Simulation summary

crystal  symmetry  measured  theory  V/N [Å^3/atom]
MgCdTe₂ (magnesium cadmium telluride)  I4̄2d  -  r2SCAN+rVV10  34
Sc4RhTe  Pnma  -  r2SCAN+rVV10  21
InAl₃As₄ (indium aluminum arsenide)  P4̄3m  -  r2SCANh  24
Y₃Zr₅O₃N₄  R3m  -  r²SCAN  14
Tl₂MgSnTe₄ (thallium magnesium tin telluride)  I4̄2m  -  r2SCAN+rVV10  33
In₂GeS  Cmcm  -  r2SCAN+rVV10  27
Ba2Ta15O32  R-3  volume 12.61 Å³/atom (diffraction)  r²SCAN  13
ε-CoSi  -  -  r2SCAN+rVV10  10
anorpiment (As2S3)  P-1  volume 24.42 Å³/atom (diffraction)  r2SCAN+rVV10  25
Sc₄N₃ (scandium nitride)  R3̄m  -  r²SCAN  13
Ag₂ZrTe₃ (silver zirconium telluride)  C2/m  -  r²SCAN  29
Zr₃Ni₃Sb₄ (zirconium nickel antimonide)  I4̄3d  volume 18.60 Å³/atom (295 K, diffraction)  HSE  19